Calculated properties

Q: What does HSE06+D3 give for a freestanding sheet of Li2H6PtO6 (P-3) (1L)?
A: The energy of cleavage is 0.73 J/m2.

Q: What does r²SCAN give for the (100) HfZn8 surface (I4/mmm) (slab thickness = 8.3 Å)?
A: The mean nearest-neighbour distance is 2.569 Å, the extent of the slab's atomic coordinates along the surface normal is 7.034 Å and the minimum interatomic distance is 2.497 Å.

Q: What does BEEF-vdW give for the (10-10) Ti3Ni3Ge2Si surface (P-62m) (slab thickness = 16.0 Å)?
A: The workfunction is 3.91 eV.

Q: What does WC give for KF (Pm-3m)?
A: The heat of formation is -2.77 eV atom⁻¹.
Measurements on KF (rock-salt, Fm-3m) find a formation enthalpy of -134.46 kcal/mol.

Task: estimate the r²SCAN+rVV10 result for the (10-10) Y3AsS2 surface (P-3m1) (slab thickness = 3.4 Å) (remark: doubtful).
Answer: density of states within about 0.2 eV of the Fermi energy 0.096 states/eV per atom

Q: What does PET-OMat-S (machine-learned potential) give for ordered BaSe0.5Te0.5 (P4/mmm)?
A: The average volume per atom is 41.1 Å³/atom.

Q: What does HSE06 give for FePd8Cu2 (C2/m) (remark: doubtful: it includes the strain energy of another functional's geometry)?
A: The heat of formation is -0.23 eV atom⁻¹.

Task: estimate the HSEsol result for the (110) V5Cr4Ni surface (P4/mmm) (slab thickness = 6.1 Å).
Answer: density of states within about 0.2 eV of the Fermi energy 0.727 states/eV per atom

Q: What does HSE06 give for cubic SrTiO3?
A: The calculated largest gap near E_F is 3.313 eV and the calculated HOMO-LUMO energy gap ΔE_HL is 3.313 eV.
In the lab, it shows a band gap of 3.2 eV (cubic perovskite).

Task: estimate the BEEF-vdW result for the (100) GdPt2Si2 surface (P4/nmm) (slab thickness = 4.2 Å).
Answer: magnetic moment per atom 1.40 μB/atom

Task: estimate the GGA-PBEsol result for Zr3O (R-3c).
Answer: average volume per atom 17.4 Å³/atom
As measured, it has a volume of 17.83 Å³/atom (diffraction).

Task: estimate the MACE-MPA-0 (machine-learned potential) result for Sr2PdCuAs2 (P-6m2).
Answer: G_VRH 32.26 GPa, VRH Young's modulus 81.99 GPa, elastic stiffness constant C11 125.5 GPa, elastic stiffness constant C12 55.18 GPa, elastic stiffness constant C13 31.32 GPa and elastic stiffness constant C33 75.76 GPa

Q: What does HSE06 give for CaIr2SiGe (P4/nmm) (remark: doubtful: it includes the strain energy of another functional's geometry)?
A: The heat of formation is -0.87 eV atom⁻¹.

Task: estimate the rMS-RPBEl result for the (101) surface of VIr3In2 (P4/mmm) (11.2 Å film).
Answer: density of states within about 0.2 eV of the Fermi energy 0.621 states/eV per atom

Task: estimate the r²SCAN+SOC result for a neutral Mg vacancy in MgPt3 (Pm-3m) (32-atom cell, Pt-rich).
Answer: E_form 0.77 eV

Q: What does r²SCAN give for Hg substituting for Ag in La2AgP2O (C2/m) (1 in 6)?
A: The cell parameter a is 15.27 Å, the b is 4.340 Å, the cell parameter along the c axis is 10.21 Å, the average distance from the impurity site to the 3 nearest atoms is 2.533 Å and the per-atom volume change ΔV/V_0 is 0.390 %.

Task: estimate the r²SCAN result for Nb3IrPt2 (P4/mmm).
Answer: average volume per atom 16.1 Å³/atom

Q: What does r²SCAN give for a neutral Pd vacancy in La2Pt3PdSn2 (P3m1) (32-atom cell)?
A: The density of states within about 0.4 eV of the Fermi energy is 0.582 states/eV per atom.

Q: What does WC give for FeAl (Pm-3m)?
A: The density of states within about 0.4 eV of the Fermi energy is 1.162 states/eV per atom, the spin polarization near the Fermi level is -57.88 % and the maximum spin magnetic moment on a single atom is 0.682 Bohr magnetons.
Experiment gives it an ordered moment of 0 μB (for Fe).

Task: estimate the PET-OMat-S (machine-learned potential) result for Zn4AuP7 (P1) (intermediate pair configuration).
Answer: defect pairing energy (negative when pairing is favourable) -0.098 eV

Q: What does HSE06 give for a Ca dopant on a Mg site in MgHg2Zn2Se5 (I-4m2) (substituted fraction x = 1/5)?
A: The cell parameter a is 4.210 Å, the cell parameter along the c axis is 29.91 Å, the average distance from the impurity site to the 4 nearest atoms is 2.799 Å and the per-atom volume change ΔV/V_0 is 1.211 %.

Q: What does r²SCAN+rVV10 give for a neutral N interstitial in Ni7Sn (Fm-3m) (supercell of 32 atoms)?
A: The density of states within about 0.4 eV of the Fermi energy is 0.945 states/eV per atom, the spin polarization near the Fermi level is -52.35 %, the total spin magnetic moment of the cell is 10.77 Bohr magnetons and the maximum spin magnetic moment on a single atom is 0.881 Bohr magnetons.

Task: estimate the r²SCAN result for Y2Cr2CoAl (C2/m).
Answer: density of states within about 0.4 eV of the Fermi energy 1.052 states/eV per atom

Task: estimate the HSE06 result for WSiC2 (R3m) (remark: doubtful: it includes the strain energy of another functional's geometry).
Answer: heat of formation 0.26 eV atom⁻¹

Q: What does RS-DDH give for a neutral Ga-on-P antisite (next to 1 Ga and 3 In) in InGa2P3 (Pmn21) (24-atom cell) (remark: doubtful: the moment doesn't fit the electron count, so bands are partly filled on this k-mesh)?
A: The calculated HOMO-LUMO energy gap ΔE_HL is 0.000 eV, the total spin magnetic moment of the cell is 1 Bohr magnetons and the maximum spin magnetic moment on a single atom is 0.109 Bohr magnetons.

Q: What does vdW-DF3-opt1 give for the (10-10) surface of Li4BaBi2 (R-3m) (7.0 Å film) (remark: doubtful: the cells may differ in a second way, such as a distortion that only some of them made, so their differences needn't come from the stated change)?
A: The workfunction is 3.15 eV.

Task: estimate the GGA-PBEsol result for MgGe2O5 (Pbam).
Answer: effective mass of electrons 0.30 mₑ

Q: What does HSE06 give for a Hg dopant on a Ga site in Y2CuGa (P4/mmm) (substituted fraction x = 1/8) (remark: doubtful: it includes the strain energy of another functional's geometry)?
A: The ΔE_sub is 0.23 eV.

Q: What does vdW-DF3-opt1 give for LaY3Ag2 (P4/mmm) (remark: doubtful: it includes the strain energy of another functional's geometry)?
A: The heat of formation is -0.22 eV atom⁻¹.

Q: What does r²SCAN+SOC give for a neutral C interstitial in MgPt2Si2 (C2/m) (vs. pure elements, 30 atoms/cell) (remark: doubtful: it includes the strain energy of another functional's geometry)?
A: The E_form is 2.52 eV.

Q: What does GGA-PBEsol give for the (10-10) CoNiW2P4 surface (P-3m1) (slab thickness = 8.6 Å)?
A: The surface energy γ is 2.16 J/m2.

Q: What does GGA-PBEsol give for the (110) PdNiIn2 surface (Fm-3m) (slab thickness = 6.8 Å)?
A: The density of states within about 0.2 eV of the Fermi energy is 0.597 states/eV per atom.